Simulation summary

1. ZrLi2TeO6 in #146: DFT-PBEsol calculated largest E_g near the Fermi energy 2.990 eV, calculated energy gap between occupied and unoccupied states 2.990 eV; vs lab value: band gap 4.06 eV
2. hcp Ag in P63/mmc, (0001) surface, 9.7 Å film: WC workfunction 4.59 eV; vs lab value: Ag (Fm-3m): work function 4.6 eV (approximate)
3. TaS2, 2D sheet: rev-vdW-DF2 average DOS within approximately ±0.4 eV of the Fermi level 0.461 states/eV per atom
4. Mo2Se3Te in #156: DFT (LDA) calculated largest E_g near the Fermi energy 0.510 eV, calculated energy gap between occupied and unoccupied states 0.510 eV; vs lab value: Mo2Se3Te (alloy, P63/mmc): optical gap 1.42 eV (1 layer, photoluminescence peak)